Calculated properties

DFT-PBEsol predicts that TcIr4PtBe4 (space group P4/mmm) has a crystallographic density Dx of 15.96 g/cm3 and a DOS at the Fermi level of 0.41 per eV per atom.
PBEsol, Reuss's bound at 300 K predicts that Ni₄ScH₄ (space group I4/m) has a Reuss lower bound on the bulk modulus at room temperature from GGA-PBEsol of 156 GPa.
DFT-r2SCAN predicts that GaPtBa₂ (space group R3m) has a maximum on-site magnetic moment of 0.06 μB, a magnetization of 0.05 T and a magnitude of the spin polarisation P at the Fermi energy of 12 %.
rev-vdW-DF2 predicts that In2(NO2)Cl5 (space group P1) has a total magnetic moment per atom of 0.00 μ_B/atom.
DFT-HSE06 gives monazite-type LaAsO4 (space group P21/c) a calculated minimum direct energy gap of 6.47 eV.
r2SCAN, from the optical spectrum predicts that Zn₃NiMg₂ (space group P6₃/mmc) has a ħω_p (Drude) of 4.95 eV.
Boltzmann equation in PET-MAD, on a structure that the potential relaxed and DFT didn't gives defect chalcopyrite HgGa2S4 (space group I-4) (temperature: 300) a ratio of coherences' conductivity κC to total lattice thermal conductivity at room temperature (Boltzmann equation, machine-learned force field) of 3 %, a four-phonon scattering fraction for heat-carrying phonons at room temperature (BTE, MLIP) of 13 % and a phonon mean free path at 50% cumulative lattice thermal conductivity at room temperature (BTE, machine-learning potential) of 77.6 nm.
Boltzmann equation in PET-MAD (on a structure that the potential relaxed and DFT didn't) predicts that NbLuN₂ (space group P6₃/mmc) (temperature: 300) has a phonon mean free path at 50% cumulative lattice thermal conductivity at room temperature (BTE, machine-learning potential) of 125.9 nm.
PBEsol, harmonic gives RhHfSb (space group P6₃mc) (element: Sb) a PBEsol frequency of the lowest zone-center optical mode (imaginary given as negative) of 77 cm⁻¹, a GGA-PBEsol frequency of the top Gamma-point phonon excluding the LO shift of 210 cm⁻¹, a lowest phonon frequency at cell-doubling q-points (PBEsol, negative if imaginary) of 52 cm⁻¹, a largest imaginary phonon frequency from PBEsol (shown as negative, 0 if none) of 0 cm⁻¹, an upper edge of the PBEsol phonon spectrum of 215 cm⁻¹ and a PBEsol mean phonon frequency ⟨ω⟩ of 142 cm⁻¹.
DFT-r2SCAN gives ScAu (space group Pm-3m) a total magnetic moment per atom of 0.00 μ_B/atom.
DFT-r2SCAN predicts that RbSiHF₆ (space group P1) has a crystallographic density Dx of 3.15 g/cm3 and an energy above the convex hull of competing phases of 24 meV per atom.
DFT-r2SCAN predicts that KLiZrF6 (space group F-43m) (remark: without LO-TO splitting) has a highest Γ-point phonon frequency of 600 cm⁻¹.
a learned potential, on a structure that the potential relaxed and DFT didn't predicts that CdPtSb (space group F4̄3m) has a V_MLIP (MLIP-relaxed geometry, not DFT-relaxed) of 21.30 Å^3/atom, a MLFF formation energy E_form of the MLFF-optimised structure without DFT re-optimisation of -0.376 eV atom⁻¹ and a MLIP energy above competing phases (MLIP-relaxed structure, no DFT relaxation) of 60 meV per atom.
isotropic Eliashberg theory in r2SCAN gives RhScNaH₆ (space group F4̄3m) a superconducting critical temperature Tc from the isotropic Eliashberg equations of 1.5 K.
r2SCAN+D4 gives AgCN (space group R3m) a cell volume per atom of 17.1 Å^3/atom.
PBEsol with the coupling to phonons predicts that PdAcH₃ (space group Pm3̄m) has a Sommerfeld coefficient of 4.06 mJ/(mol K²).
r2SCAN, of the electrons alone, at long wavelengths predicts that Na₃NbO₄ (sodium orthoniobate) (space group P1) has an index of refraction of 1.738 and a birefringence magnitude of 0.081.
When AuBaSb (P63/mmc) is measured, the volume is 30.23 Å³/atom (diffraction). optB86b-vdW gives AuBaSb (space group P6₃/mmc) a cell volume per atom of 30.6 Å^3/atom.
r2SCAN+rVV10 predicts that AgLiTe (space group P6₃mc) has a crystallographic density Dx of 5.92 g/cm3, an energy above the convex hull of competing phases of 49 meV per atom and a cohesive energy of 3.01 eV atom⁻¹.
DFT-r2SCAN predicts that Nb₃Ba₂TlO₁₀ (space group P4/mmm) has a cell volume per atom of 15.3 Å^3/atom.
r2SCAN+rVV10 gives BaLiAs (space group P6₃/mmc) a cell volume per atom of 27.0 Å^3/atom.
r2SCANh gives CdPbP₂Se₆ (space group P2₁) a total magnetic moment per atom of 0.00 μ_B/atom.
DFT-r2SCAN gives TiVGaC (space group P-6m2) a ΔEf of -0.71 eV atom⁻¹.
phonons alone in PBEsol, at 300 K gives SnAlRb (space group P4/nmm) a 300 K mean free path of conduction electrons of 8.7 nm.
DFT-HSE06 gives AlRbGe₂Te₆ (space group P1) a calculated minimum direct energy gap of 1.74 eV.
PBEsol, quasi-harmonic to first order predicts that monoclinic terbium niobate has an average linear thermal expansion coefficient at room temperature (PBEsol) of 9.0 10⁻⁶/K, a mean linear CTE (300–1000 K, PBEsol) of 10.2 10⁻⁶/K, a thermodynamic Gruneisen parameter γth from PBEsol at room temperature of 1.56 and a PBEsol thermal pressure coefficient at room temperature of 4.03 MPa/K.
DFT-r2SCAN predicts that SnAgSm₃S₇ (space group P6₃) has a dh of 14.0 pC/N, a largest shear component of the piezoelectric tensor dij of 76.2 pC/N and a max. thickness-shear k² of 19.9 %.
r2SCAN+rVV10 predicts that defect chalcopyrite CdGa2S4 (space group I-4) has a minimum optical phonon frequency at q = 0 of 84 cm⁻¹ and a highest Γ-point phonon frequency including LO–TO splitting of 393 cm⁻¹.
linear response in r2SCAN gives Al₃Be₅B₄ (space group I4̄2m) a λep of 0.27.
r2SCAN+rVV10 gives Na₈OF₃ (space group R3̄m) a crystallographic density Dx of 1.80 g/cm3, an energy above the convex hull of competing phases of 90 meV per atom, a cohesive energy of 2.96 eV atom⁻¹ and a DOS at the Fermi level of 0.15 per eV per atom.
DFT-r2SCAN predicts that SnCaSr (space group Pnma) has a total magnetic moment per atom of 0.00 μ_B/atom.
r2SCAN+rVV10 predicts that TeSeO4 (space group P21) has a ΔEf of -0.90 eV atom⁻¹.